First-principles data

1. CsTmO$_2$ [R$\bar{3}$m]: HSEsol largest spin moment on one atom 1.940 μB
2. antiperovskite Li$_3$SeH, (111) plane strained biaxially by -0.5%: SG4 calculated band gap 3.5 eV
3. Li$_2$TiBr$_6$ [P$\bar{3}$1m], constrained to the Li$_2$HfBr$_6$ lattice: rev-vdW-DF2 (remark: doubtful) mean electron mass 2.48 electron masses
4. BaAu$_2$Si [P6$_3$/mmc], constrained to the BaNi$_2$Si lattice: PBEsol elastic constant C33 182.7 GPa, elastic constant C44 53.28 GPa, Poisson's ratio (Hill average) 0.387, longitudinal speed of sound in a polycrystal 4.377 km/s, transverse speed of sound in a polycrystal 1.881 km/s, elastic Debye temperature 236.3 K
5. C$_6$Cl$_2$N$_4$S$_2$ [P2$_1$/c], at p = 6 GPa: rVV10 volume 13 Å³ per atom [experimental value: C6Cl2N4S2 (P21/c) at ambient pressure: volume = 15.53 Å³/atom (293 K, diffraction)]
6. Sr$_2$RhCdN [P4/mmm]: HSEsol calculated band gap 0.0 eV
7. YAgSe$_2$ [C2/m], constrained to the YAgS$_2$ lattice: TASK hole mass (harmonic mean over directions) 0.406 m_e
8. TaSiGe [P3$_1$12]: r2SCAN density of states within about 0.2 eV of the Fermi level 0.326 states/eV per atom
9. In$_8$Se$_3$ [R$\bar{3}$m]: TM density of states within about 0.4 eV of the Fermi level 0.413 states/eV per atom
10. CoAg$_3$Au$_3$In$_5$ [P3m1]: r2SCAN (remark: doubtful: the run may have ended in a false, metastable or unconverged electronic or spin state) volume 22 Å³ per atom
11. HfMoSn$_2$Se$_8$ [C2/m], (010) plane strained biaxially by -1.5%: r2SCAN+rVV10 longest distance from Mo to its first shell of neighbours 2.599 Å, strain normal to the (010) plane 0.752 %
12. ordered Mg$_{0.5}$Zn$_{0.5}$S [P$\bar{4}$m2]: LDA volume 20 Å³ per atom